- Al2In2PAs3 [#115]: r²SCAN+D4 calculated smallest direct gap 1.429 eV
- WSc5YO12 [#1], -1% biaxial strain in the (001) plane: DD-r²SCANH calculated smallest direct gap 5.471 eV
- AlInB2N4 [#25]: evGW@r²SCAN calculated smallest direct gap 4.035 eV
- RbCs3S2 [#115], at 1.5 GPa: v2-sregTM calculated smallest direct gap 1.933 eV
- WAlInO6 [#163], +3% biaxial strain in the (0001) plane: LDA calculated smallest direct gap 2.494 eV
- lithium tetraselenophosphate (Li3PSe4) [#31]: r2SCAN calculated smallest direct gap 2.353 eV
- scandium(III) selenide (Sc2Se3) [#71], +1% uniaxial strain along [010]: revM06 calculated smallest direct gap 3.846 eV; vs lab value: unstrained Sc2Se3 (Fddd): band gap = 2.13 eV
- Zn2BeMgS4 [#160]: HSE06 calculated smallest direct gap 3.880 eV
- GeSi3 [#166]: r²SCANh calculated smallest direct gap 1.945 eV
- cubic antiperovskite Sr3GeO [Pm-3m], on the lattice of Sr3SnO: HISS+SOC calculated smallest direct gap 0.450 eV
- CaGe3S4 [Pm], +2.4% biaxial strain in the (010) plane, other dimensions held: r²SCANh calculated smallest direct gap 1.252 eV
- AuRb2F [#166]: HSE06 calculated smallest direct gap 3.149 eV
- Zn2Be2STe3 [#6]: HSE06 calculated smallest direct gap 2.043 eV
- ZnHg2Mg3Se6 [#156]: DSH calculated smallest direct gap 1.513 eV
- Mg2Sb2O7 [#12]: HSE06 calculated smallest direct gap 4.465 eV, hole mass (harmonic mean over directions) 4.352 m_e, shear modulus (Hill average) 37.20 GPa, Young's modulus (Hill average) 98.28 GPa, Poisson's ratio (Hill average) 0.321, longitudinal speed of sound in a polycrystal 5.630 km/s
- boron monoselenide (BSe) [#166], at 1 GPa: rev-vdW-DF2 calculated smallest direct gap 2.888 eV
- CaCdBa2Se4 [#10], on the lattice of Ba2SrCaSe4: HISS calculated smallest direct gap 2.454 eV
- SrLa2SnO6 [R3], on the lattice of CaLa2SnO6: DD-r²SCANH calculated smallest direct gap 7.105 eV
- YRbTe2 [#166]: HSE06 calculated smallest direct gap 2.971 eV, hole mass (harmonic mean over directions) 0.352 m_e
- RbNaO2 [#44]: DD-r²SCANH calculated smallest direct gap 5.663 eV
- bismuth niobate (BiNbO4) [#36], +2% biaxial strain in the (001) plane: LDA calculated smallest direct gap 2.617 eV; vs lab value: BiNbO4 (P-1): optical gap = 3.36 eV (at an unstated temperature, by diffuse reflectance, on a polycrystal)
- ZnKP [#194], on the lattice of RbZnP: LDA calculated smallest direct gap 0.561 eV
- AlCdSiN3 [#4]: MS-B86bl calculated smallest direct gap 2.977 eV
- bismuth metasilicate (Bi2SiO5) [#36]: HSE06 calculated smallest direct gap 4.032 eV